The (001) surface of rock-salt cesium chloride (13.8 Å thick layer) was studied in DFT-PBE, where its electron affinity χ equals 1.09 eV.
Within PET-OMAD-S (machine-learned potential), Bi substituting for Se (site 1 of 5) in TeSe5 (P1) (1 in 25) is found to have a substitution energy of -0.14 eV.
InGaO3 (Cm, No. 8) was studied in DFT-PBEsol, where its volume per atom equals 12.0 Å³/atom. Experiment gives InGaO3 (P63/mmc) a volume of 11.42 Å³/atom (diffraction).
The (0001) surface of ilmenite NiTiO3 (R-3) (4.5 Å film) was studied in DFT-PBEsol, where its mean nearest-neighbour distance equals 1.815 Å, its separation of the film's two opposite outermost atomic planes equals 3.269 Å and its shortest interatomic distance equals 1.766 Å.
Within DFT (LDA), I replacing Te (ITe) (site 1 of 3) in Zr2SeTe3 (P3m1, No. 156) (16.7% I-doped, under -0.5% (0001) epitaxial strain) is found to have a calculated HOMO-LUMO gap of 0.000 eV.
Si replacing As (SiAs) (site 5 of 6) in GaB5As6 (Cm, No. 8) (1 out of 18) was studied in GFN1-xTB (tight binding), where its calculated widest band gap in the vicinity of the Fermi level equals 0.665 eV and its calculated HOMO-LUMO gap equals 0.000 eV.
Within DFT-PBE, the (001) surface of rock-salt scandium mononitride (9.0 Å thick layer) (remark: doubtful: the gap is so narrow that the bands may be crossed or inverted) is found to have a calculated band-gap energy of 0.08 eV. As measured, bulk ScN (rock salt, Fm-3m) has a band gap of 1.2 eV (ARPES).
Within LDA+U, the (001) surface of rock-salt nickel(II) oxide (4.1 Å thick layer) (remark: not the ground state) is found to have a largest on-site spin moment of 1.758 μ_B.
Within DFT (LDA), In8Se7S (Pm, No. 6) is found to have a calculated widest band gap in the vicinity of the Fermi level of 0.257 eV and a calculated HOMO-LUMO gap of 0.257 eV.
Within MACE-MPA-0 (machine-learned potential), Ga2AlInO6 (Cm, No. 8) is found to have a bulk modulus B0 of 141 GPa.
Within DFT-PBEsol, the (110) surface of ScHfCu2 (P4/mmm, No. 123) (9.0 Å thick layer) is found to have a surface energy of 1.62 J/m^2.
ZnCd3TeSe2S (Cm) was studied in DFT-r2SCAN, where its enthalpy of formation equals -0.71 eV atom⁻¹.
titanium orthosilicate (TiSiO4) (Cmmm, No. 65) was studied in DFT-HSE06, where its calculated band-gap energy equals 2.60 eV.
A neutral S monovacancy (VS) in a sheet of tantalum(IV) sulfide (TaS2) (36-atom simulation cell, Ta-rich chemical potentials) was studied in PET-OMat-S (machine-learned potential), where its formation enthalpy equals 0.64 eV.
Within DFT-r2SCAN, substitutional P (PGe) in α-germanium (1 out of 32) is found to have a substitution energy of 0.77 eV.
Within DFT-r2SCAN, a neutral Hf monovacancy (VHf) (next to 1 S and 5 Se) in a sheet of HfSSe (27-site supercell) (remark: doubtful) is found to have an ionization potential (IP) of 6.18 eV.